Relaxed structures from a DFT study of As on La's site in La2O3 (Ia-3)

They can include metastable forms and reference structures, such as a clean host or a free molecule. Learned potentials proposed many of the starting structures, and made any amorphous part.

A periodic cell (AsLa63O96, charge +2), relaxed in r2SCAN:
160
Lattice="-11.3787 -11.3787 0 -11.3787 0 -11.3787 0 -11.3787 -11.3787" pbc="T T T"
O -12.474 -12.341 -22.264
O -15.88 -15.451 -21.32
O -18.56 -18.254 -21.183
La -13.846 -11.222 -19.957
La -14.544 -17.034 -19.91
La -17.064 -14.187 -19.597
La -11.395 -8.49 -19.589
O -18.521 -15.876 -18.653
O -12.514 -12.927 -18.709
O -15.577 -12.481 -18.689
O -9.902 -10.238 -18.692
O -18.233 -21.185 -18.572
O -15.9 -18.627 -18.549
O -15.476 -15.581 -18.251
O -21.159 -18.494 -18.2
O -12.988 -9.934 -18.191
La -14.244 -19.579 -17.058
La -17.061 -17.055 -17.077
La -11.388 -17.07 -17.056
La -19.899 -14.542 -17.059
La -14.204 -13.854 -17.136
La -11.355 -11.369 -17.087
La -8.54 -8.851 -17.075
La -11.373 -5.691 -17.057
O -15.523 -21.3 -15.954
O -18.66 -18.524 -15.932
O -12.961 -15.578 -15.947
O -9.792 -12.848 -15.918
O -15.5 -9.907 -15.884
O -12.536 -18.635 -15.61
O -18.229 -15.485 -15.613
O -15.882 -12.969 -15.644
O -10.235 -9.785 -15.629
O -12.547 -7.264 -15.579
O -15.606 -18.22 -15.494
O -21.308 -15.88 -15.459
O -9.924 -15.928 -15.466
O -12.832 -12.524 -15.546
O -7.177 -10.22 -15.514
La -17.084 -19.925 -14.568
La -11.387 -14.211 -14.561
La -19.582 -17.087 -14.248
La -13.906 -17.027 -14.237
La -14.532 -11.376 -14.243
La -8.873 -11.376 -14.228
La -3.215 -11.371 -14.222
La -13.897 -5.718 -14.213
La -11.511 -19.898 -13.9
La -17.025 -14.227 -13.945
La -5.725 -14.232 -13.895
La -11.375 -8.534 -13.89
O -13.092 -21.34 -13.263
O -15.604 -15.889 -12.983
O -18.586 -12.575 -12.963
O -7.183 -12.569 -12.985
O -12.847 -10.205 -12.965
O -9.898 -18.364 -12.903
O -4.659 -9.84 -12.859
O -6.876 -7.277 -12.859
O -9.931 -6.813 -12.942
O -12.536 -15.46 -12.844
O -10.242 -12.947 -12.846
O -15.905 -9.811 -12.83
O -12.543 -4.112 -12.834
O -18.615 -15.622 -12.566
O -21.742 -12.937 -12.633
O -15.493 -12.839 -12.562
O -12.985 -18.454 -12.54
O -7.285 -15.634 -12.53
O -4.13 -12.863 -12.497
O -9.802 -9.904 -12.546
O -12.948 -7.138 -12.501
La -14.251 -3.165 -11.463
La -17.029 -17.119 -11.402
La -11.396 -17.066 -11.372
La -5.698 -17.06 -11.366
La -14.226 -14.555 -11.371
La -19.725 -14.018 -11.378
La -8.563 -13.896 -11.378
La -17.03 -11.376 -11.385
La -11.388 -11.379 -11.374
La -5.739 -11.376 -11.383
La -14.214 -8.863 -11.369
La -2.852 -8.879 -11.426
La -8.538 -8.207 -11.379
La -11.368 -5.696 -11.377
As -10.914 -0.479 -11.386
La -8.542 -19.56 -11.27
O -9.814 -15.592 -10.207
O -12.986 -12.837 -10.202
O -18.639 -9.925 -10.248
O -7.318 -9.914 -10.191
O -4.14 -7.171 -10.231
O -15.479 -7.133 -10.211
O -9.746 -4.183 -10.189
O -9.947 -0.976 -10.033
O -10.192 -18.609 -9.882
O -15.929 -15.501 -9.923
O -18.253 -12.995 -9.917
O -6.901 -12.974 -9.901
O -12.545 -9.788 -9.899
O -10.231 -7.248 -9.905
O -12.853 -15.916 -9.796
O -9.942 -12.529 -9.788
O -4.27 -10.271 -9.807
O -15.609 -10.224 -9.794
O -7.155 -6.849 -9.802
O -12.818 -4.345 -9.766
O -1.417 -9.483 -9.727
La -11.393 -14.219 -8.855
La -5.697 -8.554 -8.866
La -17.034 -8.521 -8.863
La -11.296 -2.899 -8.822
La -8.869 -17.026 -8.509
La -13.893 -11.379 -8.515
La -8.235 -11.381 -8.517
La -19.53 -11.32 -8.513
La -8.83 -5.731 -8.514
La -3.177 -5.73 -8.543
La -11.383 -8.538 -8.188
La -5.681 -2.88 -8.19
O -15.611 -12.56 -7.281
O -12.837 -6.831 -7.293
O -9.937 -10.228 -7.207
O -1.467 -6.822 -7.226
O -7.157 -4.548 -7.247
O -10.227 -4.081 -7.172
O -10.215 -15.456 -7.129
O -12.532 -12.942 -7.123
O -6.872 -9.78 -7.126
O -4.533 -7.299 -7.142
O -4.108 -4.252 -6.85
O -7.303 -1.47 -6.874
O -7.268 -12.829 -6.827
O -12.952 -9.911 -6.814
O -9.784 -7.157 -6.832
La -14.246 -13.906 -5.694
La -11.418 -11.368 -5.654
La -5.665 -11.362 -5.716
La -8.541 -8.868 -5.663
La -2.849 -8.201 -5.67
La -5.69 -5.713 -5.675
La -8.517 -3.186 -5.657
La -5.702 -0.02 -5.684
O -7.273 -7.181 -4.495
O -1.583 -4.219 -4.494
O -9.762 -12.83 -4.396
O -6.865 -4.144 -4.204
O -4.577 -1.626 -4.25
O -12.855 -12.578 -4.102
O -7.178 -10.269 -4.056
O -10.18 -9.825 -4.101
O -4.236 -6.853 -4.067
La -11.453 -14.266 -3.194
La -5.69 -8.543 -3.145
La -8.845 -11.386 -2.884
La -8.227 -5.735 -2.818
O -4.19 -4.502 -1.538
O -6.865 -7.306 -1.412
O -10.333 -10.356 -0.588

A periodic cell (AsLa63O96), relaxed in r2SCAN with forces of up to 0.14 eV/Å left:
160
Lattice="-11.3787 -11.3787 0 -11.3787 0 -11.3787 0 -11.3787 -11.3787" pbc="T T T"
La -17.073 -17.079 -22.746
O -15.928 -15.516 -21.278
O -13.192 -13.024 -21.35
O -18.545 -18.261 -21.162
La -14.547 -17.074 -19.897
La -13.877 -11.322 -19.948
La -17.04 -14.208 -19.572
La -11.405 -8.53 -19.578
O -9.902 -10.247 -18.663
O -18.248 -21.197 -18.557
O -18.514 -15.897 -18.64
O -15.593 -12.514 -18.625
O -15.902 -18.662 -18.512
O -12.47 -12.952 -18.496
O -21.157 -18.504 -18.189
O -15.462 -15.601 -18.216
O -12.931 -9.898 -18.135
La -17.053 -17.067 -17.061
La -11.39 -17.038 -17.077
La -19.894 -14.552 -17.057
La -14.196 -13.869 -17.077
La -17.034 -11.361 -17.08
La -5.712 -11.401 -17.064
La -8.541 -8.862 -17.064
La -14.221 -19.591 -17.033
La -11.373 -11.369 -17.049
La -11.371 -5.688 -17.047
O -15.525 -21.306 -15.944
O -18.653 -18.529 -15.914
O -12.96 -15.588 -15.9
O -9.772 -12.847 -15.875
O -15.48 -9.902 -15.878
O -12.515 -18.63 -15.596
O -18.216 -15.487 -15.601
O -15.891 -12.954 -15.601
O -10.206 -9.771 -15.587
O -12.537 -7.253 -15.575
O -15.596 -18.228 -15.469
O -21.299 -15.879 -15.45
O -9.921 -15.926 -15.47
O -12.835 -12.533 -15.457
O -7.165 -10.225 -15.496
La -17.075 -19.927 -14.551
La -11.371 -14.216 -14.535
La -19.58 -17.078 -14.23
La -13.885 -17.051 -14.211
La -14.54 -11.374 -14.214
La -8.862 -11.376 -14.205
La -3.199 -11.374 -14.223
La -13.901 -5.686 -14.2
La -11.442 -19.904 -13.907
La -17.031 -14.23 -13.914
La -5.707 -14.24 -13.888
La -11.375 -8.527 -13.88
O -13.041 -21.337 -13.265
O -15.594 -15.898 -12.961
O -18.53 -12.556 -12.986
O -7.175 -12.567 -12.962
O -9.914 -6.837 -12.956
O -9.887 -18.309 -12.909
O -12.842 -10.208 -12.944
O -4.629 -9.841 -12.856
O -12.524 -15.469 -12.823
O -10.229 -12.953 -12.817
O -21.645 -12.846 -12.762
O -15.912 -9.801 -12.823
O -6.862 -7.268 -12.844
O -12.523 -4.085 -12.828
O -18.643 -15.599 -12.551
O -12.948 -18.469 -12.52
O -7.294 -15.631 -12.524
O -4.131 -12.868 -12.537
O -15.481 -12.841 -12.527
O -9.801 -9.905 -12.521
O -12.962 -7.139 -12.512
As -22.27 -11.564 -11.588
La -11.373 -17.078 -11.36
La -14.214 -14.555 -11.36
La -19.824 -13.931 -11.406
La -8.54 -13.901 -11.362
La -17.045 -11.378 -11.376
La -11.372 -11.374 -11.36
La -5.702 -11.388 -11.373
La -14.218 -8.862 -11.365
La -2.825 -8.885 -11.409
La -8.538 -8.195 -11.365
La -11.376 -5.676 -11.374
La -5.673 -5.711 -11.381
La -14.248 -3.157 -11.352
La -8.531 -19.59 -11.308
O -9.795 -15.601 -10.19
O -12.966 -12.838 -10.198
O -18.612 -9.919 -10.206
O -7.31 -9.914 -10.201
O -15.485 -7.165 -10.2
O -4.131 -7.153 -10.236
O -9.787 -4.132 -10.224
O -9.959 -0.851 -10.166
O -10.185 -18.638 -9.887
O -15.916 -15.485 -9.914
O -18.274 -12.988 -9.924
O -6.87 -12.98 -9.888
O -12.539 -9.784 -9.893
O -10.225 -7.243 -9.904
O -12.841 -15.913 -9.782
O -9.924 -12.537 -9.771
O -15.599 -10.236 -9.79
O -4.287 -10.244 -9.803
O -7.164 -6.827 -9.795
O -12.805 -4.565 -9.755
O -1.393 -9.526 -9.745
La -5.692 -8.54 -8.875
La -11.458 -2.796 -8.905
La -11.378 -14.227 -8.846
La -17.046 -8.54 -8.849
La -8.859 -17.058 -8.507
La -13.887 -11.379 -8.515
La -8.206 -11.382 -8.518
La -19.577 -11.329 -8.539
La -8.88 -5.658 -8.533
La -3.174 -5.719 -8.538
La -11.376 -8.525 -8.189
La -5.693 -2.861 -8.201
O -15.612 -12.549 -7.283
O -12.845 -6.863 -7.255
O -7.16 -4.531 -7.266
O -9.919 -10.213 -7.24
O -1.462 -6.813 -7.232
O -10.239 -4.074 -7.169
O -10.208 -15.469 -7.127
O -12.528 -12.949 -7.133
O -6.854 -9.783 -7.14
O -4.531 -7.284 -7.149
O -4.11 -4.237 -6.852
O -7.308 -1.464 -6.884
O -7.263 -12.833 -6.817
O -12.949 -9.917 -6.819
O -9.788 -7.133 -6.845
La -14.237 -13.899 -5.693
La -11.389 -11.37 -5.667
La -8.526 -8.843 -5.691
La -2.833 -8.196 -5.672
La -5.693 -5.694 -5.685
La -8.545 -3.176 -5.68
O -9.773 -12.837 -4.47
O -7.267 -7.16 -4.51
O -1.579 -4.206 -4.499
O -4.564 -1.623 -4.255
O -10.166 -9.807 -4.169
O -6.868 -4.128 -4.22
O -12.846 -12.56 -4.114
O -7.142 -10.213 -4.093
O -4.227 -6.838 -4.088
La -11.427 -14.23 -3.176
La -5.675 -8.522 -3.157
La -8.801 -11.379 -2.914
La -8.218 -5.715 -2.826
O -4.252 -4.561 -1.581
O -6.866 -7.312 -1.432
O -9.836 -10.232 -0.892

A periodic cell (AsLa63O96, charge +1, atomic moments summing to 0.8 μB), relaxed in r2SCAN:
160
Lattice="-11.3787 -11.3787 0 -11.3787 0 -11.3787 0 -11.3787 -11.3787" pbc="T T T"
La -17.069 -17.063 -22.743
O -12.541 -12.689 -21.975
O -15.874 -15.455 -21.308
O -18.544 -18.252 -21.174
La -13.82 -11.286 -19.996
La -14.538 -17.041 -19.909
La -17.059 -14.199 -19.591
La -11.394 -8.514 -19.598
O -12.507 -12.949 -18.66
O -15.575 -12.5 -18.688
O -9.906 -10.238 -18.68
O -18.24 -21.18 -18.563
O -18.523 -15.887 -18.646
O -15.895 -18.632 -18.538
O -21.163 -18.503 -18.206
O -15.474 -15.588 -18.241
O -12.98 -9.943 -18.211
La -14.227 -19.58 -17.053
La -17.06 -17.059 -17.073
La -11.38 -17.061 -17.069
La -19.907 -14.543 -17.051
La -14.203 -13.861 -17.125
La -11.365 -11.376 -17.087
La -8.545 -8.856 -17.073
La -11.376 -5.693 -17.056
O -15.518 -21.298 -15.948
O -18.661 -18.525 -15.924
O -12.959 -15.585 -15.938
O -9.792 -12.848 -15.915
O -15.492 -9.915 -15.886
O -12.522 -18.641 -15.602
O -18.231 -15.487 -15.608
O -15.889 -12.97 -15.633
O -10.234 -9.791 -15.62
O -12.546 -7.274 -15.586
O -15.602 -18.224 -15.487
O -21.311 -15.885 -15.455
O -9.918 -15.922 -15.473
O -12.836 -12.527 -15.527
O -7.173 -10.221 -15.508
La -17.081 -19.922 -14.564
La -11.383 -14.216 -14.562
La -19.587 -17.079 -14.238
La -13.891 -17.045 -14.234
La -14.54 -11.384 -14.231
La -8.869 -11.381 -14.229
La -3.203 -11.371 -14.224
La -13.9 -5.713 -14.212
La -11.463 -19.93 -13.877
La -17.038 -14.231 -13.931
La -5.707 -14.235 -13.893
La -11.377 -8.537 -13.888
O -13.047 -21.384 -13.211
O -15.603 -15.9 -12.976
O -18.574 -12.571 -12.974
O -7.175 -12.566 -12.981
O -12.845 -10.216 -12.962
O -9.893 -18.33 -12.912
O -4.638 -9.834 -12.86
O -6.871 -7.27 -12.853
O -9.926 -6.828 -12.948
O -12.531 -15.468 -12.844
O -10.234 -12.955 -12.844
O -15.907 -9.814 -12.83
O -12.543 -4.13 -12.84
O -18.641 -15.602 -12.555
O -21.825 -12.897 -12.627
O -12.967 -18.472 -12.534
O -7.278 -15.63 -12.53
O -4.118 -12.86 -12.51
O -15.494 -12.845 -12.549
O -9.799 -9.912 -12.543
O -12.951 -7.149 -12.509
La -11.38 -17.073 -11.374
La -14.22 -14.559 -11.373
La -19.8 -13.949 -11.402
La -8.55 -13.901 -11.379
As -22.401 -11.726 -11.394
La -17.041 -11.377 -11.382
La -11.381 -11.385 -11.373
La -5.723 -11.381 -11.384
La -14.214 -8.869 -11.37
La -2.843 -8.881 -11.421
La -8.538 -8.205 -11.377
La -11.372 -5.695 -11.379
La -5.669 -5.72 -11.39
La -14.208 -3.147 -11.435
La -8.546 -19.604 -11.307
O -9.802 -15.599 -10.206
O -12.977 -12.843 -10.207
O -18.606 -9.918 -10.218
O -7.306 -9.917 -10.199
O -4.138 -7.163 -10.232
O -15.47 -7.139 -10.211
O -9.753 -4.172 -10.213
O -9.942 -0.898 -10.076
O -10.189 -18.631 -9.894
O -15.921 -15.492 -9.922
O -18.273 -12.994 -9.927
O -6.886 -12.978 -9.904
O -12.537 -9.792 -9.903
O -10.229 -7.25 -9.909
O -12.846 -15.918 -9.794
O -9.932 -12.537 -9.789
O -4.256 -10.271 -9.809
O -15.599 -10.232 -9.799
O -1.372 -9.547 -9.769
O -7.157 -6.851 -9.798
O -12.811 -4.406 -9.765
La -11.384 -14.226 -8.855
La -5.689 -8.554 -8.87
La -17.037 -8.524 -8.863
La -11.32 -2.844 -8.893
La -8.859 -17.046 -8.518
La -13.888 -11.382 -8.52
La -8.221 -11.387 -8.522
La -19.552 -11.32 -8.532
La -8.846 -5.704 -8.524
La -3.177 -5.724 -8.544
La -11.377 -8.539 -8.191
La -5.69 -2.87 -8.201
O -15.613 -12.555 -7.287
O -12.834 -6.842 -7.286
O -7.153 -4.543 -7.259
O -9.927 -10.231 -7.228
O -1.466 -6.832 -7.24
O -10.217 -4.077 -7.18
O -10.215 -15.466 -7.129
O -12.532 -12.953 -7.133
O -6.86 -9.79 -7.135
O -4.53 -7.297 -7.147
O -4.112 -4.247 -6.855
O -7.302 -1.465 -6.881
O -7.27 -12.834 -6.825
O -12.95 -9.916 -6.821
O -9.782 -7.153 -6.843
La -14.244 -13.904 -5.697
La -11.403 -11.376 -5.66
La -5.667 -11.369 -5.708
La -8.535 -8.87 -5.67
La -2.845 -8.214 -5.683
La -5.692 -5.709 -5.681
La -8.525 -3.182 -5.674
La -5.704 -0.014 -5.691
O -7.273 -7.175 -4.504
O -1.587 -4.218 -4.499
O -9.787 -12.841 -4.405
O -4.571 -1.619 -4.252
O -6.859 -4.136 -4.212
O -12.858 -12.572 -4.112
O -7.176 -10.249 -4.062
O -10.19 -9.818 -4.148
O -4.232 -6.857 -4.085
La -11.449 -14.248 -3.178
La -5.692 -8.543 -3.152
La -8.87 -11.367 -2.842
La -8.219 -5.727 -2.822
O -4.198 -4.513 -1.552
O -6.859 -7.306 -1.425
O -9.972 -10.27 -0.819

A periodic cell (AsLa63O96, charge +2), relaxed in r2SCAN:
160
Lattice="-11.3787 -11.3787 0 -11.3787 0 -11.3787 0 -11.3787 -11.3787" pbc="T T T"
O -12.845 -12.657 -21.985
O -15.917 -15.463 -21.308
O -18.524 -18.195 -21.15
La -14.561 -17.063 -19.909
La -13.906 -11.465 -19.859
La -17.097 -14.243 -19.58
La -11.273 -8.545 -19.601
O -15.589 -12.525 -18.683
O -18.556 -15.898 -18.623
O -12.597 -12.993 -18.58
O -9.905 -10.194 -18.604
O -18.218 -21.14 -18.49
O -15.911 -18.636 -18.52
O -12.982 -9.944 -18.406
O -21.195 -18.566 -18.265
O -15.512 -15.597 -18.232
La -17.071 -22.738 -17.077
La -14.224 -19.582 -17.067
La -17.081 -17.06 -17.05
La -11.368 -11.401 -17.074
La -19.937 -14.541 -17.031
La -14.252 -13.928 -17.035
La -8.529 -8.861 -17.031
O -15.471 -21.301 -15.879
O -18.662 -18.519 -15.881
O -12.982 -15.627 -15.904
O -9.819 -12.844 -15.945
O -15.48 -9.929 -15.939
O -12.534 -18.666 -15.582
O -18.269 -15.479 -15.577
O -15.945 -12.979 -15.604
O -10.247 -9.825 -15.61
O -12.55 -7.289 -15.641
O -15.611 -18.231 -15.48
O -21.342 -15.904 -15.462
O -9.917 -15.895 -15.504
O -12.854 -12.545 -15.513
O -7.15 -10.207 -15.46
La -11.386 -14.236 -14.563
La -17.069 -19.894 -14.546
La -3.218 -11.451 -14.263
La -13.897 -5.734 -14.253
La -19.61 -17.058 -14.191
La -13.907 -17.083 -14.218
La -14.573 -11.387 -14.226
La -8.873 -11.389 -14.231
La -11.295 -19.881 -13.872
La -17.132 -14.216 -13.857
La -5.717 -14.239 -13.906
La -11.392 -8.556 -13.901
O -9.962 -18.15 -12.996
O -15.64 -15.913 -12.969
O -7.139 -12.521 -12.957
O -12.858 -10.232 -12.972
O -9.929 -6.875 -12.958
O -10.217 -12.982 -12.858
O -18.674 -12.552 -12.912
O -15.926 -9.795 -12.862
O -12.524 -4.12 -12.862
O -12.568 -15.504 -12.849
O -4.419 -9.752 -12.824
O -6.853 -7.273 -12.833
O -12.749 -22.027 -12.677
O -7.274 -15.594 -12.557
O -4.123 -12.863 -12.553
O -12.984 -7.165 -12.566
O -12.967 -18.642 -12.531
O -18.702 -15.584 -12.478
O -15.538 -12.837 -12.541
O -9.798 -9.932 -12.549
O -22.045 -12.392 -12.268
La -14.259 -3.247 -11.453
La -8.537 -19.577 -11.377
La -5.71 -17.078 -11.374
La -11.385 -17.044 -11.374
La -14.247 -14.546 -11.389
La -8.539 -13.892 -11.386
As -0.488 -11.487 -11.44
La -11.396 -11.388 -11.391
La -5.687 -11.41 -11.378
La -17.1 -11.349 -11.381
La -14.243 -8.869 -11.384
La -2.895 -8.845 -11.375
La -8.537 -8.231 -11.388
La -11.389 -5.73 -11.377
La -5.721 -5.672 -11.374
La -19.946 -13.832 -11.232
O -4.081 -7.193 -10.257
O -9.801 -15.6 -10.225
O -12.974 -12.845 -10.226
O -0.431 -10.252 -10.236
O -18.663 -9.897 -10.204
O -7.218 -9.933 -10.236
O -15.486 -7.144 -10.216
O -9.808 -4.282 -10.242
O -10.253 -18.632 -9.916
O -15.904 -15.506 -9.913
O -18.201 -12.973 -9.927
O -6.831 -12.955 -9.923
O -12.554 -9.8 -9.925
O -10.217 -7.304 -9.921
O -12.852 -15.898 -9.801
O -9.916 -12.541 -9.809
O -15.624 -10.221 -9.802
O -4.087 -10.22 -9.798
O -7.138 -6.889 -9.779
O -12.882 -4.486 -9.84
O -9.743 -1.441 -9.443
La -11.387 -14.217 -8.867
La -17.072 -8.524 -8.852
La -5.68 -8.549 -8.859
La -11.32 -2.926 -8.815
La -8.865 -17.044 -8.538
La -19.592 -11.371 -8.499
La -13.905 -11.377 -8.545
La -8.209 -11.384 -8.548
La -8.852 -5.732 -8.54
La -3.16 -5.691 -8.546
La -11.393 -8.552 -8.21
La -5.684 -2.847 -8.206
O -15.6 -12.545 -7.266
O -9.918 -10.243 -7.282
O -1.434 -6.892 -7.318
O -12.846 -6.848 -7.28
O -7.151 -4.533 -7.293
O -12.54 -12.967 -7.152
O -6.844 -9.799 -7.167
O -4.517 -7.279 -7.174
O -10.227 -4.159 -7.158
O -10.226 -15.483 -7.138
O -9.797 -7.175 -6.861
O -4.084 -4.239 -6.854
O -7.299 -12.842 -6.844
O -12.967 -9.925 -6.843
O -7.238 -1.457 -6.826
La -11.381 -17.083 -5.713
La -14.234 -13.893 -5.723
La -11.382 -11.378 -5.698
La -5.709 -11.387 -5.684
La -8.541 -8.861 -5.715
La -2.847 -8.227 -5.732
La -11.377 -5.723 -5.675
La -5.695 -5.697 -5.709
La -8.535 -3.175 -5.72
O -7.275 -7.156 -4.547
O -1.55 -4.197 -4.517
O -9.844 -12.864 -4.385
O -10.259 -9.775 -4.269
O -6.849 -4.102 -4.249
O -4.521 -1.573 -4.212
O -12.869 -12.544 -4.103
O -7.17 -10.231 -4.11
O -4.218 -6.867 -4.141
La -11.468 -14.25 -3.202
La -5.701 -8.526 -3.183
La -8.208 -5.681 -2.864
La -8.864 -11.271 -2.828
O -4.21 -4.539 -1.597
O -6.844 -7.252 -1.471
O -9.594 -9.669 -1.408

A periodic cell (AsLa31O48, charge +2), relaxed in r2SCAN:
80
Lattice="0 0 -11.3787 0 11.3787 0 11.3787 0 0" pbc="T T T"
La 5.693 0.005 -11.374
La 0.002 5.69 -11.376
La 5.69 5.69 -11.375
La 8.597 2.424 -11.312
La 2.822 3.145 -11.303
O 10.113 10.129 -10.647
O 4.164 1.471 -10.213
O 7.331 4.203 -10.217
O 1.587 7.245 -10.241
O 10.647 1.265 -10.123
O 1.254 10.643 -10.108
O 1.163 4.165 -9.904
O 6.88 7.313 -9.942
O 4.394 9.802 -9.941
O 7.248 1.136 -9.787
O 4.219 4.508 -9.787
O 9.95 6.993 -9.795
La 0.069 8.602 -8.953
La 5.731 2.855 -8.853
La 3.14 0.072 -8.552
La 8.959 11.319 -8.593
La 2.523 5.731 -8.522
La 8.227 5.725 -8.538
La 0.074 2.824 -8.233
La 5.657 8.539 -8.222
O 9.948 4.504 -7.31
O 4.217 6.872 -7.252
O 7.177 10.225 -7.328
O 1.468 1.164 -7.211
O 4.507 1.588 -7.16
O 6.877 4.122 -7.161
O 1.159 7.33 -7.175
O 10.249 9.796 -7.242
O 9.796 1.436 -6.986
O 1.589 4.218 -6.867
O 7.262 7.168 -6.869
O 4.068 9.948 -6.873
La 0.002 0.004 -5.687
La 5.69 0.003 -5.685
La 8.544 3.156 -5.717
La 0 5.69 -5.687
La 5.693 5.691 -5.686
La 2.839 8.228 -5.656
La 8.526 8.865 -5.728
La 2.856 2.521 -5.645
O 7.317 1.434 -4.5
O 4.121 4.217 -4.504
O 9.795 7.169 -4.51
O 1.587 9.948 -4.386
O 10.224 4.052 -4.198
O 4.506 7.26 -4.211
O 6.873 9.794 -4.215
O 9.915 10.222 -4.162
O 1.134 1.589 -4.13
O 7.166 4.508 -4.119
O 1.433 6.877 -4.066
O 4.202 1.158 -4.046
La 5.723 2.838 -3.154
La 11.309 8.561 -3.139
La 8.863 5.656 -2.857
La 2.425 0.068 -2.78
La 3.154 5.659 -2.834
La 8.24 11.307 -2.819
La 5.653 8.529 -2.517
La 11.316 2.786 -2.419
O 1.434 4.39 -1.579
O 7.163 6.871 -1.583
O 4.134 10.249 -1.579
O 10.22 7.218 -1.466
O 6.991 1.583 -1.432
O 4.504 4.069 -1.432
O 10.129 0.739 -1.266
O 4.051 7.181 -1.154
O 7.216 9.914 -1.157
O 0.735 10.117 -1.25
O 9.79 4.137 -1.131
O 1.266 1.253 -0.721
La 8.56 8.241 -0.071
La 2.785 8.955 -0.055
As 0 0.001 0

A periodic cell (AsLa31O48), relaxed in r2SCAN with forces of up to 0.14 eV/Å left:
80
Lattice="0 0 -11.3787 0 11.3787 0 11.3787 0 0" pbc="T T T"
La 5.726 11.366 -11.36
La 2.837 3.177 -11.317
As 0.147 0.146 -11.233
O 4.15 1.48 -10.208
O 7.302 4.204 -10.242
O 1.581 7.257 -10.189
O 10.647 1.337 -10.128
O 1.252 10.646 -10.043
O 1.173 4.15 -9.904
O 6.816 7.243 -9.93
O 9.534 9.713 -9.95
O 4.475 9.835 -9.888
O 7.257 1.191 -9.804
O 4.216 4.512 -9.799
O 9.954 6.815 -9.775
La 5.731 2.844 -8.875
La 11.31 8.579 -8.907
La 3.174 0.067 -8.544
La 2.504 5.727 -8.54
La 8.21 5.684 -8.548
La 8.866 11.325 -8.514
La 0.065 2.84 -8.206
La 5.684 8.538 -8.221
O 9.925 4.494 -7.309
O 4.222 6.856 -7.279
O 7.144 10.226 -7.274
O 1.475 1.173 -7.229
O 4.51 1.582 -7.167
O 6.859 4.101 -7.157
O 1.14 7.299 -7.178
O 10.271 9.804 -7.101
O 9.832 1.493 -6.904
O 1.583 4.216 -6.868
O 7.271 7.152 -6.867
O 4.068 9.924 -6.89
La 11.364 0.02 -5.651
La 2.844 2.506 -5.652
La 8.541 3.16 -5.694
La 5.692 5.692 -5.691
La 11.358 5.7 -5.722
La 2.832 8.212 -5.695
La 8.534 8.858 -5.691
La 5.659 11.356 -5.682
O 7.242 1.452 -4.566
O 1.606 9.958 -4.566
O 4.1 4.225 -4.524
O 9.76 7.129 -4.548
O 6.831 9.76 -4.25
O 10.227 4.111 -4.234
O 4.512 7.267 -4.229
O 4.203 1.137 -4.081
O 1.192 1.578 -4.125
O 7.148 4.514 -4.113
O 1.448 6.817 -4.138
O 9.907 10.216 -4.107
La 5.682 2.832 -3.169
La 0.002 8.521 -3.176
La 8.204 0.004 -2.863
La 3.157 5.685 -2.842
La 8.854 5.688 -2.845
La 2.473 11.31 -2.797
La 11.323 2.866 -2.516
La 5.687 8.533 -2.521
O 9.712 1.429 -1.846
O 1.428 9.533 -1.668
O 7.128 6.831 -1.617
O 4.279 10.271 -1.577
O 4.49 4.073 -1.458
O 1.488 4.478 -1.548
O 10.215 7.274 -1.473
O 6.814 1.604 -1.425
O 4.105 7.144 -1.153
O 7.275 9.91 -1.165
O 9.803 4.281 -1.109
O 1.335 1.254 -0.732
La 8.581 2.477 -0.072
La 2.866 8.866 -0.056
La 0.021 5.731 -0.011
La 5.699 5.659 -0.023
La 8.519 8.206 0.001

A periodic cell (AsLa31O48, charge +2), relaxed in HSE06:
80
Lattice="0 0 -11.3787 0 11.3787 0 11.3787 0 0" pbc="T T T"
La 3.035 8.725 -11.374
La 2.86 3.2 -11.268
O 10.313 10.425 -10.886
O 4.102 1.455 -10.217
O 7.258 4.222 -10.227
O 1.634 7.196 -10.174
O 6.878 7.281 -9.951
O 1.442 10.385 -10.039
O 1.197 4.165 -9.873
O 4.477 9.743 -9.898
O 7.127 1.095 -9.812
O 4.211 4.493 -9.818
O 9.947 7.018 -9.771
O 9.95 1.909 -9.685
La 5.74 2.83 -8.876
La 0.083 8.469 -8.824
La 8.935 0.16 -8.551
La 3.225 0.057 -8.494
La 2.557 5.682 -8.488
La 8.221 5.676 -8.541
La 11.375 2.881 -8.194
La 5.72 8.53 -8.197
O 1.477 1.131 -7.25
O 10.264 9.847 -7.308
O 7.192 10.245 -7.313
O 4.515 1.575 -7.171
O 6.873 4.101 -7.164
O 9.933 4.567 -7.243
O 4.249 6.856 -7.247
O 1.17 7.315 -7.16
O 7.293 7.145 -6.877
O 4.1 9.913 -6.851
O 9.802 1.438 -6.773
O 1.626 4.25 -6.805
La 8.544 8.887 -5.76
La 0.006 0.007 -5.68
La 2.852 2.508 -5.671
La 8.527 3.179 -5.664
La 0.016 5.678 -5.675
La 5.714 5.671 -5.686
La 2.893 8.184 -5.654
La 5.72 11.366 -5.712
O 7.232 1.46 -4.551
O 4.118 4.193 -4.516
O 9.82 7.175 -4.531
O 1.64 9.906 -4.41
O 6.846 9.744 -4.288
O 10.236 4.121 -4.209
O 4.531 7.226 -4.214
O 9.93 10.183 -4.175
O 4.191 1.099 -4.085
O 1.206 1.544 -4.127
O 7.162 4.52 -4.085
O 1.46 6.849 -4.072
La 5.693 2.812 -3.166
La 11.31 8.488 -3.218
La 8.196 0.007 -2.862
La 8.873 5.686 -2.855
La 2.545 11.349 -2.902
La 3.179 5.618 -2.844
La 5.72 8.511 -2.564
La 11.27 2.849 -2.521
O 9.658 1.452 -1.905
O 7.212 6.88 -1.558
O 4.166 10.136 -1.613
O 6.739 1.511 -1.468
O 1.483 4.424 -1.507
O 10.231 7.273 -1.472
O 4.503 4.063 -1.433
O 4.151 7.098 -1.182
O 1.026 9.806 -1.249
O 9.814 4.306 -1.128
O 7.263 9.884 -1.147
O 1.04 0.99 -0.585
La 8.519 8.191 -0.093
La 8.564 2.49 -0.035
La 5.737 5.64 -0.011
La 0.016 5.674 0
As 0.487 10.874 -0.008
La 5.697 11.374 -0.011
